DFT results

r2SCAN with HSE06 band edges run on Bi2Sr2O5 (P21/m), fluorine replacing oxygen, 4f site at (0.19, 0.51, 0.93) finished: transition level above valence band (+1/0) = 2.66 eV, transition level below conduction band (+1/0) = 0.56 eV, transition level above valence band (0/-1) = 2.81 eV, transition level below conduction band (0/-1) = 0.41 eV
r²SCAN run on alpha-Zr (P63/mmc), (10-11) surface, ending in Zr over Zr finished: work function = 3.8 eV [measured: Zr (P63/mmc): work function = 4.05 eV (photoelectric measurement)]
r2SCAN+rVV10 run on CdPb2O2Cl2 (C2/m), (20-3)-oriented surface, Cl-terminated, with Pb, Cd and O beneath, from the bulk band edges finished: electron affinity = 3.5 eV
r²SCAN run on AuMn (P4/mmm), (100)-oriented surface, terminated by a half layer of Au, with Mn beneath finished: moment within spheres of topmost atoms (Mn) = 4.27 μB